DFT results

spin-polarised G0W0 from HSE06 run on FeAlCrO4 (Imma) finished: margin from the conduction edge up to the lowest empty d level by G0W0 from HSE06 = 0.00 eV
the RPA on formation and cohesion (on r²SCAN's orbitals) run on SrBi2O6 (P-31m) finished: formation energy by the RPA = -1.49 eV per atom, cohesive energy by the RPA = 3.86 eV per atom
r2SCAN run on PbMg2F6 (P-31m) finished: volume = 13.9 Å³ per atom
rev-vdW-DF2 run on Nb3MoSe8 (Pm) finished: formation energy = -0.82 eV per atom
r2SCAN run on FeSn (P4/mmm) finished: volume = 16.6 Å³ per atom [experiment: FeSn (P6/mmm): volume 18.15 Å³/atom (diffraction)]
SCAN run on Mn5Ir (Cmmm) finished: volume = 13.6 Å³ per atom
r²SCAN+rVV10 run on Hf3GeO8 (I-42m) finished: bulk modulus = 235 GPa
r2SCAN run on ScPdGa(100) (Pnma) finished: surface energy = 1.47 J/m²